{"formula": "VOBr (vanadium(III) oxybromide)", "case": "nanosheet, under an in-plane biaxial strain of +1%", "xc": "PBEsol", "average distance from each atom to its closest neighbor [Å]": 2.143, "height difference Δz between the highest and lowest atoms [Å]": 5.186, "minimum first-shell coordination distance d_min of V [Å]": 1.966, "largest V–ligand distance in the first coordination shell [Å]": 2.076}
{"formula": "cubic barium zirconate", "case": "at a pressure of 4.5 GPa", "experiment": "BaZrO3 (Pm-3m) at ambient pressure: volume 14.73 Å³/atom (diffraction)", "xc": "PET-OMat-S (machine-learned potential)", "volume [Å³ per atom]": 14.8}
{"formula": "wurtzite cadmium sulfide", "sg": "P63mc", "case": "+2.4% biaxial strain parallel to (11-20)", "experiment": "CdS (F-43m): highest zone-centre phonon 246 cm⁻¹ (film, 4.1 nm, 100 K, in situ resonant Raman)", "xc": "PBEsol", "remark": "without LO-TO splitting", "highest phonon wavenumber at q = 0 (without LO–TO splitting) [cm-1]": 285}
{"formula": "Ti3Sb", "sg": "Pm-3n", "case": "-1.6% uniaxial strain along [001]", "xc": "SevenNet-0 (machine-learned potential)", "energy relative to the unstrained structure [meV per atom]": 1.648, "uniaxial stress (+ tensile, − compressive) [GPa]": -1.828}
{"formula": "FeCoO4", "case": "nanosheet, under an in-plane biaxial strain of +1%", "xc": "PBE+U", "net magnetic moment μ [Bohr magnetons per atom]": 0.83}
{"formula": "MoSSe", "sg": "P63mc", "case": "+2.25% biaxial strain parallel to (0001)", "xc": "PET-MAD-S 1.6+D3(BJ) (machine-learned potential)", "volume [Å³ per atom]": 19.8}
{"formula": "alpha-quartz silica", "case": "-1% biaxial strain parallel to (0001)", "experiment": "unstrained SiO2 (P3121): volume 12.62 Å³/atom (diffraction)", "xc": "rev-vdW-DF2", "volume [Å³ per atom]": 12.2}
{"formula": "Rb2AgCrF6", "sg": "Fm-3m", "xc": "SevenNet-l3i5 (machine-learned potential)", "volume [Å³ per atom]": 17.1}
{"formula": "hexagonal-diamond Ge", "sg": "P63/mmc", "case": "+1.6% uniaxial strain along [11-20]", "experiment": "unstrained Ge (4-layer polytype, P63/mmc): highest zone-centre phonon 299 cm⁻¹ (powder, Raman)", "xc": "PBE", "remark": "without LO-TO splitting", "highest phonon wavenumber at q = 0 (without LO–TO splitting) [cm-1]": 270}
{"formula": "YAlO3 (yttrium orthoaluminate)", "sg": "R-3c", "case": "+1% biaxial strain parallel to (0001)", "xc": "MACE-MPA-0 (machine-learned potential)", "energy relative to the unstrained structure [meV per atom]": 3.034, "⟨σ∥⟩ (tension positive) [GPa]": 4.633}
{"formula": "ordered Ta1.5Nb1.5Br8", "sg": "Cm", "case": "-0.5% biaxial strain parallel to (001)", "xc": "SevenNet-l3i5+D3(BJ) (machine-learned potential)", "volume [Å³ per atom]": 25.3}
{"formula": "ScIn2AlO6", "sg": "R3", "xc": "PBEsol", "calculated bandgap [eV]": 2.37}
{"formula": "ReMnPt4Ga2", "sg": "R-3m", "xc": "r2SCAN", "remark": "doubtful: it includes the strain energy of another functional's geometry", "formation energy per atom [eV per atom]": -0.25}
{"formula": "ordered Hf0.2Ti0.8N", "sg": "R-3m", "experiment": "Hf0.2Ti0.8N (alloy, Fm-3m): Young's modulus 447 GPa (film, Berkovich nanoindentation)", "xc": "GFN1-xTB (tight binding)", "Hill-averaged shear modulus GH [GPa]": 109.0, "Young's modulus (Voigt–Reuss–Hill average) [GPa]": 281.5, "single-crystal elastic constant C11 [GPa]": 375.4, "single-crystal elastic constant C12 [GPa]": 159.2, "single-crystal elastic constant C13 [GPa]": 146.4, "single-crystal elastic constant C33 [GPa]": 362.5}
{"formula": "Ag3As (silver arsenide)", "sg": "Pmm2", "case": "+1% biaxial strain parallel to (001)", "xc": "PBEsol", "volume [Å³ per atom]": 17.3}
{"formula": "Co3Pt2Pd", "sg": "P4/mmm", "case": "[110] axis strained uniaxially by -1.6%", "xc": "SevenNet-l3i5 (machine-learned potential)", "volume [Å³ per atom]": 13.5}